Simulation summary

HSE06 run on TcMnF6 [P42nm] finished: computed E_gap = 3.85 eV
HSE06 run on InNbOs2 [Fm-3m] finished: computed E_gap = 0.00 eV
HSE06 run on Li3BN2 [P42/mnm] finished: computed E_gap = 4.67 eV
r2SCAN run on Ga2Ru3Ni3Gd4 [C2/m] finished: computed E_gap = 0.00 eV
r2SCAN run on ThCuGa [I41md] finished: computed E_gap = 0.00 eV
HSE06 run on hexagonal Nd2O3 (remark: 4f levels left out) finished: computed E_gap = 5.32 eV; vs experiment: band gap 4.4 eV (optical measurement)
r2SCAN run on RbBiF4 [I41/amd] finished: computed E_gap = 5.05 eV
r2SCAN run on TlBH4 [F-43m] finished: computed E_gap = 4.32 eV